DFT results

| formula | symmetry | case | measured | method | result |
|---|---|---|---|---|---|
| YFe₂N₂ | P-3m1 | - | - | DFT (r2SCAN) | enthalpy of formation -0.62 eV/atom |
| Rb₂CoF₄ | I4/mmm | - | - | r2SCAN+rVV10 | volume 16.3 A^3/atom |
| AuTeBr₈ | P-1 | compare: elements | volume = 33.77 Å³/atom (diffraction) | RPBE | GGA-RPBE atomic volume 55.95 A^3/atom; RPBE formation energy -0.294 eV/atom |
| CNSeI | Cmc2₁ | - | - | r2SCAN+D4 | enthalpy of formation 0.46 eV/atom |
| Na2Au3Pb | R-3m | - | - | DFT (r2SCAN) | magnetization M 0.00 Bohr magnetons per atom |
| Cu₅Se₂S₁₀ | P2/m | - | - | r2SCAN+rVV10 | D_calc 4.49 g/cc; energy above the lowest-energy combination of other phases 45 meV atom⁻¹; atomization energy per atom 3.49 eV/atom; electronic density of states at the Fermi level N(EF) 0.43 per eV per atom |
| Pt₂B | Cmc2₁ | no spin | - | DFT (r2SCAN) | enthalpy of formation -0.24 eV/atom |
| Tl3WO3F3 | P21 | - | - | r2SCAN+rVV10 | compression modulus 40 GPa |
| Ti3Bi | Cmcm | - | - | DFT (r2SCAN) | magnetization M 0.00 Bohr magnetons per atom |
| Sr₃Bi₂Fe₂O₉ | Imm2 | - | - | r2SCAN+rVV10 | magnetization M 0.02 Bohr magnetons per atom |
| TiC | P63/mmc | - | TiC (B1, Fm-3m): cohesive energy = 1370 kJ/mol; TiC (cubic, Fm-3m): density = 4.9 g/cm³ | DFT (r2SCAN) | D_calc 4.64 g/cc; atomization energy per atom 6.68 eV/atom; electronic density of states at the Fermi level N(EF) 0.24 per eV per atom |
| Ni3PdZn2B2 | Cm | no spin | - | DFT (r2SCAN) | D_calc 8.58 g/cc; atomization energy per atom 4.43 eV/atom; electronic density of states at the Fermi level N(EF) 0.29 per eV per atom |